Calculations on the titanium molybdenum zirconium nitride Ti₂MoZr₆N₃ (No. 12) with r²SCAN yield a density of states within about 0.4 eV of the Fermi energy of 0.707 states/eV per atom.
With GFN1-xTB (tight binding), we obtain for the Pt-Au compound Pt₇Au (No. 225) a min. optical phonon freq. at Γ (imag. as negative) of 77.49 cm⁻¹.
Calculations on IrAgCuGa (F-43m) with PET-OMAD-S (machine-learned potential) yield an enthalpy of formation of -0.08 eV atom⁻¹.
Calculations on Nb2Os3Sn2 (R3m) with HSE yield an electron effective mass m* of 0.31 m_e.
Calculations on the yttrium scandium indium nitride YSc₂InN₄ (No. 119) (-1.6% (001) biaxial strain) with r²SCAN yield a strain along the (001) plane normal of 1.146 %.
In experiments on unstrained Ti2Ni (Fd-3m), the volume is 15.11 Å³/atom (diffraction). Calculations on the Ti-Ni compound Ti₂Ni (No. 139) (+2.4% (001) biaxial strain) with r2SCAN+rVV10 yield a V/N of 14.6 Å³/atom.
Calculations on the barium hafnium titanium phosphide Ba₃Hf₂TiP₆ (No. 12) with GGA-PBEsol yield a V/N of 23.0 Å³/atom.
Calculations on LiAlSnPbO6 (R3) with AM05 yield a V/N of 11.4 Å³/atom.
Calculations on rock-salt SrO (Fm-3m) (+1.2% biaxial strain in the (110) plane) with WC yield a strain energy per atom of 2.652 meV atom⁻¹ and a direction-averaged in-plane stress σ_ip (positive for tension) of 2.221 GPa.
Calculations on the Cd-Zr-Zn compound CdZrZn₂ (No. 123) (at the lattice parameters of MgZrZn₂) with GGA-PBEsol yield a basal-plane ρλ of 11.37 10⁻¹⁶ Ω m² and a product of resistivity and electron mean free path along the c direction of 13.81 10⁻¹⁶ Ω m².
Calculations on pyrite-type GeN₂ (No. 205) (+0.5% (001) biaxial strain) with LDA yield a calculated minimum direct energy gap of 2.853 eV.
With HSE, we obtain for Y4P3Sb (Cmmm) a bulk modulus of 82 GPa.